First-principles data

indium telluride InTe (No. 166)
functional: vdW-DF2
remark: doubtful: the k-points may have missed a band edge, or a crossing of bands
calculated minimum direct band gap: 0.425 eV
measured: InTe (tetragonal TlSe-type, I4/mcm): band gap = 0.4 eV (77 K, scanning tunnelling spectroscopy)

calcium indium sulfide Ca2In2S5 (No. 164), two-dimensional (2D) nanosheet, 1L
functional: HSE06+D3
electron affinity: 4.31 eV

lead cadmium sulfide Pb4CdS5 (No. 79), (110) facet, 6.5 Å slab
functional: DFT-HSE06
calculated minimum direct band gap: 2.653 eV

neodymium cobalt germanide NdCoGe2 (No. 63)
functional: DFT-PBEsol
net spin moment: 0.81 μB per atom

gold copper silicide AuCu4Si (No. 12), neutral Si-on-Au antisite defect (SiAu), 24-atom cell, chemical potentials of the pure elements
functional: DFT-PBEsol
defect formation enthalpy ΔH_f: -0.14 eV

intermetallic TaPt8 (No. 139)
functional: EAM (force field)
bulk modulus: 247 GPa

Ba3ScTa2O9 (P-3m1), neutral Ta vacancy, 30-atom cell
functional: WC
DOS within ~0.4 eV of E_F: 0.636 states/eV per atom

Si4C3Ge (No. 25)
functional: DFT (LDA)
DOS within ~0.4 eV of E_F: 0.104 states/eV per atom

indium aluminum arsenide InAl2As3 (No. 9)
functional: DFT (LDA)
m_h* (harmonic average over directions): 0.153 m_e

indium aluminum arsenide In5AlAs6 (No. 146), neutral Al-on-In antisite defect (AlIn) (site 1 of 3), 24-atom cell, chemical potentials of the pure elements
functional: DFT-r2SCAN
defect formation enthalpy ΔH_f: -0.44 eV

Ba2Sn2S3O3 (Fmmm)
functional: AM05
formation energy from the elements: -1.54 eV/atom

intermetallic CrNi5(10-10) (No. 189), 14.7 Å slab
functional: DFT-r2SCAN
remark: doubtful
work function Φ: 4.25 eV